Calculated properties

HfPtSi [Pnma, No. 62], +1% biaxial strain in the (001) plane by r2SCAN -> volume 16.2 Å³/atom; vs experiment: unstrained HfPtSi (Pnma): volume 15.91 Å³/atom (diffraction)
TaVS₅ [I4mm, No. 107], at 2 GPa by PBE -> volume 30.6 Å³/atom
Li₂NbSe₂ [P4̄m2, No. 115], P-4m2 order with 67% unlike pairs by PBEsol -> volume 20.6 Å³/atom
ordered Mg₀.₂₅Zn₀.₇₅O [Pmm2, No. 25] by PBEsol -> volume 11.9 Å³/atom
ScGeInTe₄ [I4̄m2, No. 119] by PET-MAD-S 1.6 (machine-learned potential) -> volume 29.9 Å³/atom
indium nitride by r2SCAN -> volume 15.6 Å³/atom; vs experiment: volume 15.39 Å³/atom (diffraction)
Ga₃B₂As₄Sb [R3m, No. 160], +1% biaxial strain in the (0001) plane by PBE -> volume 21.2 Å³/atom
InGaAl₅As₇ [Cm, No. 8], +2% uniaxial strain along [010] by GFN1-xTB (tight binding) -> volume 22.6 Å³/atom
SrYCo₄C₄ [F222, No. 22] by PBEsol -> volume 11.2 Å³/atom
Bi₂Sb₂As₃Br₃ [Cm, No. 8], -3.6% uniaxial strain along [010] by PBE+D3(BJ) -> volume 28.0 Å³/atom
InLiO [P4/mmm, No. 123] by SevenNet-0 (machine-learned potential) -> volume 13.9 Å³/atom
tantalum dioxyfluoride [P4/mmm, No. 123] by SevenNet-l3i5 (machine-learned potential) -> volume 15.5 Å³/atom